Simulation summary

| formula | space group | system | method | remark | result | measured |
|---|---|---|---|---|---|---|
| TaNb2MoS8 | No. 25 | neutral Nb vacancy (site 1 of 2), pure-element reservoirs, 24-atom supercell | r2SCAN+D3(BJ) | - | E_form 6.14 eV | - |
| NbCo4Ni | No. 216 | Hf-on-Nb substitution, 1 out of 4 | HSE06 | doubtful: it includes the strain energy of another functional's geometry | ΔE_sub -1.08 eV | - |
| CuInS2 | No. 33 | (010) surface plane, 7.7 Å thick | r2SCAN+D3(BJ) | - | calculated band gap 1.04 eV | bulk CuInS2 (I-42d): band gap 1.56 eV (powder, optical transmission) |
| B2 CaPd | - | - | vdW-DF-cx | - | D(E) averaged from about 0.4 eV below to about 0.4 eV above EF 0.377 states/eV per atom | - |